PBEsol run on diamond-cubic Ge (Fd-3m), at 4.5 GPa (remark: without LO-TO splitting) finished: highest zone-center phonon frequency = 306 cm⁻¹ [experiment: Ge (diamond cubic, Fd-3m) at ambient pressure: highest zone-centre phonon 300.5 cm⁻¹ (300 K, micro-Raman spectroscopy)]
AM05 run on lithium molybdate (#227) finished: volume = 11 Å³ per atom [experiment: Li2MoO4 (R-3): volume 13.49 Å³/atom (150 K, diffraction)]